DFT results

defect chalcopyrite cadmium gallium selenide, (110) biaxial strain, ε_∥ = +1.5%, ε_⊥ = 0 / PBE+D3 / hole eff. mass (directional harmonic avg.): 0.347 mₑ
TaCu (space group Pm-3m, No. 221) / EAM (force field) / atomic volume: 14.5 Å³ per atom
Sr2HfTiO6 (space group Amm2), -1% uniaxial strain along [010] / SevenNet-0 (machine-learned potential) / atomic volume: 13.4 Å³ per atom
PtAg4 (space group Im-3m, No. 229) / PET-OMat-S (machine-learned potential) (remark: without LO-TO splitting) / top zone-centre optical mode: 219 cm⁻¹
MgTe (magnesium telluride) (space group P6_3/mmc, No. 194), pressurized to 2 GPa / DFT (LDA) / atomic volume: 29.2 Å³ per atom [measured: MgTe (P63mc) at ambient pressure: volume = 33.00 Å³/atom (diffraction)]
Mn2PtPd5 (space group P4/mmm, No. 123), (110) biaxial strain, ε = +1.6% / DFT-PBEsol / lattice parameter a: 3.856 Å / cell parameter along the c axis: 7.845 Å / mass per unit volume: 11.92 g/cm3 / average nearest-neighbor distance: 2.688 Å / minimum first-shell distance around Pt: 2.688 Å / longest Pt bond length in the first coordination shell: 2.765 Å
TiMoS4 (space group P-6m2, No. 187), (0001) biaxial strain, ε_∥ = +3%, ε_⊥ = 0 / GFN1-xTB (tight binding) (remark: doubtful: it relaxed to a cell whose proportions differ from the given one's by over 8%) / energy relative to the unstrained structure: 18.01 meV atom⁻¹ / direction-averaged in-plane stress σ_ip (positive for tension): 4.917 GPa
Fe3Co4Ni2Sn3 (space group P-3m1, No. 164) / PET-OMat-S (machine-learned potential) / lowest zone-centre optic mode frequency (negative when imaginary): 34.79 cm⁻¹
Ga2AlN3 (space group R3, No. 146) / DFT (LDA) / hole eff. mass (directional harmonic avg.): 0.529 mₑ
CoPtGeSi (space group Pmm2, No. 25) / PET-OMat-S (machine-learned potential) / lowest zone-centre optic mode frequency (negative when imaginary): 119.4 cm⁻¹
Ti3Mo (space group Fm-3m, No. 225) / DFT (r2SCAN) (remark: doubtful) / magnetization M: 0.65 μB/atom
cubic STO (space group Pm-3m, No. 221), (110) biaxial strain, ε = -3.6% / DFT-PBE / lowest zone-centre optic mode frequency (negative when imaginary): -147.8 cm⁻¹ / average electronic part of the relative permittivity: 6.299 [measured: unstrained SrTiO3 (perovskite, Pm-3m): electronic permittivity = 5.2]